{"compound": "SiTe₃", "space_group": "Pnma", "method": "DFT-HSE06", "calculated E_g^dir [eV]": 0.76, "calculated band-gap energy (incl. SOC) [eV]": 0.38}
{"compound": "LaRhIn2", "space_group": "Cmcm", "system": "(112) surface", "method": "RPBE", "ΔE_H (RPBE) [eV]": -0.25, "ΔE_S (RPBE) [eV]": -1.45, "RPBE adsorption energy difference E_ads(H) − E_ads(S) [eV]": 1.20}
{"compound": "Al₅Ni₂Zr", "space_group": "I4/mmm", "method": "DFT-r2SCAN", "magnetization M [Bohr magnetons per atom]": 0.00}
{"compound": "wakefieldite (O₄VY)", "method": "derived from HSE06, and from the study of self-trapping (r2SCAN, with the carrier's self-interaction removed), with any spin-orbit correction", "calculated band gap (including any spin-orbit correction) minus the self-trapped electron level depth [eV]": 3.21}
{"compound": "Zr5RuSb2", "space_group": "Pbcn", "method": "DFT-PBEsol", "formation energy per atom [eV atom⁻¹]": -0.64}
{"compound": "(015) B₄Mn₂Ta surface", "space_group": "Immm", "method": "DFT-r2SCAN", "surface formation energy [J/m^2]": 2.70}
{"compound": "Be₃₅Se₃₆W", "space_group": "P3m1", "method": "DFT-r2SCAN", "mass density [g/cm^3]": 4.41, "E_coh [eV atom⁻¹]": 4.07}
{"compound": "K2GeTe3", "space_group": "C2/m", "method": "DFT-r2SCAN", "magnetization M [Bohr magnetons per atom]": 0.00}
{"compound": "CuPdTe4", "space_group": "P2/m", "system": "(111) surface", "method": "r2SCAN+rVV10", "work function φ [eV]": 4.69}
{"compound": "BaLaGaO4", "space_group": "P212121", "method": "DFT-HSE06", "calculated E_g^dir [eV]": 5.70, "mass density [g/cm^3]": 6.35, "energy above the convex hull of competing phases [meV/atom]": -1}
{"compound": "YZr2N3", "space_group": "I4/mmm", "system": "interstitial O", "method": "DFT-r2SCAN", "O binding energy (one added atom) [eV]": 1.68, "effective volume of one added oxygen atom [Å³]": 12.5, "net cell magnetic moment change ΔM for one added O atom [μB]": 0.00}
{"compound": "(113) Co₈Ni₃ surface", "space_group": "C2/m", "method": "DFT-r2SCAN", "work function φ [eV]": 4.99}
{"compound": "MgAlON", "space_group": "Pca21", "method": "a hybrid's calculation of manganese's light (HSE06 ΔSCF on r2SCAN+U's structure, scaled to measurement)", "E_em(Mn²⁺) [eV]": 2.236}
{"compound": "GaNi₂Pu", "space_group": "Pmma", "method": "DFT-r2SCAN", "magnetization M [Bohr magnetons per atom]": 0.00}
{"compound": "In₄Se₈Sn", "space_group": "R3m", "method": "DFT-HSE06", "calculated E_g^dir [eV]": 0.58}
{"compound": "CaO₆SnTi₂", "space_group": "Amm2", "method": "DFT-r2SCAN", "equilibrium crystal shape (ECS) flatness": 1.02, "area-averaged γ of the equilibrium crystal shape (ECS) [J/m^2]": 1.04}
{"compound": "ordered TaTe₀.₅S₁.₅", "space_group": "P2₁/m", "method": "DFT-r2SCAN", "mass density [g/cm^3]": 7.04, "energy above the convex hull of competing phases [meV/atom]": 49, "E_coh [eV atom⁻¹]": 5.47, "density of states at the Fermi level [per eV per atom]": 0.26}
{"compound": "InS₃Y", "space_group": "P2₁2₁2₁", "method": "DFT-HSE06", "calculated E_g^dir [eV]": 2.68, "calculated band-gap energy (incl. SOC) [eV]": 2.66}
{"compound": "Al₂CeCu₄", "space_group": "Pnma", "method": "DFT-r2SCAN", "remark": "the magnetic order is undecided", "largest site-resolved magnetic moment [μB]": 0.85, "net magnetization [T]": 0.10, "magnitude of the spin polarisation P at the Fermi energy [%]": 38, "lowest energy among non-FM spin configurations, referenced to FM [meV per magnetic atom]": 1.1}
{"compound": "Pr2Zr2O7", "space_group": "Fd-3m", "method": "DFT-r2SCAN", "remark": "4f levels left out", "calculated E_g^dir [eV]": 4.26}
{"compound": "wulfenite (MoO₄Pb)", "space_group": "I4₁/a", "method": "r2SCAN+rVV10", "volume [Å³ per atom]": 14.7, "measured": "volume = 14.90 Å³/atom (diffraction)"}
{"compound": "Ga2Ge2O7", "space_group": "P21/c", "method": "r2SCAN+rVV10", "formation energy per atom [eV atom⁻¹]": -1.91}
{"compound": "Ta3Se4", "space_group": "P63/m", "system": "face: (1 1 0)", "method": "DFT-r2SCAN", "(110) surface energy (lowest-energy termination) [J/m^2]": 0.18, "Φ_(110) (most stable termination) [eV]": 4.78}
{"compound": "Hf₃OZr", "space_group": "Cm", "method": "r2SCAN+rVV10", "volume [Å³ per atom]": 18.4}